In the lab, CrTe (P63/mmc) shows a volume of 21.31 Å³/atom (diffraction). When NiAs-type CrTe is calculated with DFT (r2SCAN), the average volume per atom is 23.7 Å3/atom.
As measured, S (Fddd) at ambient pressure has a volume of 25.32 Å³/atom (diffraction). When monoclinic S (C2/c, No. 15) (under 6 GPa) is calculated with rev-vdW-DF2, the average volume per atom is 19.6 Å3/atom.
We ran TM on orthorhombic CrFeIr2 (Pmmm, No. 47) (ε_biax = +2% in the (001) plane) (remark: doubtful) and found that its density of states N(E) averaged over approximately EF ± 0.2 eV is 0.965 states/eV per atom, its average Fermi velocity is 3.379 10⁵ m/s, its near-EF spin polarization is -12.32 % and its maximum atom-resolved spin moment is 2.679 μB.
When triclinic NaSeO4 (P-1, No. 2) (fixed NaSO4 cell) is calculated with DFT (PBEsol), the computed band gap Eg is 3.11 eV.
When orthorhombic CrTe2 (Pnnm, No. 58) (biaxially strained by +1% in the (001) plane, cell otherwise fixed) is calculated with PBEsol+DMFT (remark: not the ground state), the computed band gap Eg is 0.00 eV.
We ran HSE06+D3(BJ) on triclinic AgSb2Br12 (P-1, No. 2) (ε_biax = +1.2% in the (001) plane) and found that its density of states N(E) averaged over approximately EF ± 0.4 eV is 0.215 states/eV per atom.
When orthorhombic TiNb11 (Cmmm, No. 65) (-3% [100] uniaxial strain) is calculated with HISS (remark: doubtful: the k-mesh, or the interpolation on it, may be too coarse), the energy difference ΔE with respect to the unstrained lattice is 4.215 meV atom⁻¹ and the uniaxial stress σ (positive in tension) is -0.111 GPa.
We ran hybrid DFT (HSE06) on KMoOsO6 (P-31c) and found that its maximum atom-resolved spin moment is 2.164 μB.
When trigonal La6Mn2InGaS14 (P3, No. 143) (moments aligned ferromagnetically) is calculated with r2SCAN+rVV10, the maximum atom-resolved spin moment is 4.404 μB.
When Zr5Cd2C3 (R-3m) is calculated with TM, the average volume per atom is 17.1 Å3/atom.
We ran r2SCAN+D3(BJ) on HfS2I2 (P-1) and found that its computed min. direct gap is 1.770 eV.
We ran PET-OMat-S (machine-learned potential) on tetragonal WCoNi2Ge2 (P4mm, No. 99) and found that its elastic stiffness coefficient c44 is 31.96 GPa and its Poisson's ratio (Voigt–Reuss–Hill average) is 0.391.
We ran DFT (r2SCAN) on monoclinic Al4N3P (Cm, No. 8) and found that its computed band gap Eg is 0.81 eV.
When Bi3SbS2Te4 (R3m) is calculated with r2SCAN+D3(BJ), the harmonic mean of the directional hole effective masses is 2.045 mₑ.
When MgSc2HfO6 (P-6m2) is calculated with DFT (r2SCAN), the conduction-band effective mass is 0.65 mₑ.
When GaAlNSb (P3m1) is calculated with DFT (r2SCAN), the ρ_calc is 5.094 g/cc, the avg. NN distance rNN is 2.102 Å, the a is 3.136 Å, the lattice parameter c is 8.896 Å and the avg. NN distance at the N site (4 neighbors) is 1.931 Å.
When monoclinic Cd2HfZrN4 (P2/m, No. 10) is calculated with DFT (r2SCAN), the static dielectric constant ε0 is 71.5.
When Hg2Zn3Se4Te (R3m) (at 2 GPa) is calculated with hybrid DFT (HSE06), the ΔV/V is -3.388 %.
We ran hybrid DFT (HSE06) on rhombohedral CdFe3O4 (R-3m, No. 166) and found that its maximum atom-resolved spin moment is 3.492 μB.
We ran rMS-RPBEl on CoNiCu (P3m1) (at 8 GPa) and found that its average volume per atom is 10.6 Å3/atom.
When a 2D form of Sn4Se3Te (+1.5% equibiaxial in-plane strain) is calculated with GW (G0W0 from r2SCAN), the computed min. direct gap is 2.252 eV.
We ran DFT (PBEsol) on orthorhombic TaPtGe (Pnma, No. 62) and found that its density of states N(E) averaged over approximately EF ± 0.4 eV is 0.549 states/eV per atom, its Voigt–Reuss–Hill shear modulus is 40.27 GPa, its Young's modulus (Voigt–Reuss–Hill average) is 113.7 GPa, its Poisson's ratio (Voigt–Reuss–Hill average) is 0.411, its longitudinal sound velocity vl (polycrystalline) is 4.115 km s⁻¹ and its polycrystalline transverse sound velocity is 1.595 km s⁻¹.
We ran DFT (PBEsol) on Fe3Co2 (P-3m1) (-4.5% biaxial strain in the (0001) plane) (remark: doubtful) and found that its energy difference ΔE with respect to the unstrained lattice is 54.36 meV atom⁻¹.
We ran DFT (PBEsol) on PbHg4SeTe4 (Imm2) (remark: doubtful) and found that its mean clamped-ion dielectric constant is 13.85 and its n_avg (long-wavelength limit, mean over directions) is 3.722.
We ran PET-OMat-S (machine-learned potential) on tetragonal HfPd2In (P4/mmm, No. 123) and found that its lowest q = 0 optical phonon frequency ν_opt (minus sign if imaginary) is 79.76 cm-1.
When monoclinic C9H3I2NO2S (C2/c, No. 15) is calculated with HSE06+D3(BJ), the computed band gap Eg is 3.56 eV.
When tetragonal ZrAuIn (P4_2/mmc, No. 131) is calculated with EV93, the density of states N(E) averaged over approximately EF ± 0.4 eV is 0.722 states/eV per atom.
We ran WC on Ba2Au2Zn (C2/m) (+1.6% biaxial strain in the (001) plane, other dimensions held) and found that its density of states N(E) averaged over approximately EF ± 0.2 eV is 0.645 states/eV per atom.
We ran DFT (r2SCAN) on rhombohedral SrHfS3 (R-3, No. 148) and found that its median energy of optical transitions is 5.980 eV.
When monoclinic Nb9Ir (C2/m, No. 12) is calculated with DFT (PBEsol), the ρ_calc is 10.04 g/cc, the avg. NN distance rNN is 2.774 Å, the a is 13.74 Å, the lattice parameter b is 4.573 Å, the lattice parameter c is 5.628 Å and the β (conventional cell) is 105.9 °.
We ran DFT (PBEsol) on tetragonal LiTaPt2 (P4/mmm, No. 123) and found that its computed band gap Eg is 0.00 eV.
We ran PET-OMat-S (machine-learned potential) on orthorhombic MoCo6Ti5 (Cmmm, No. 65) and found that its E_form is -0.30 eV/atom.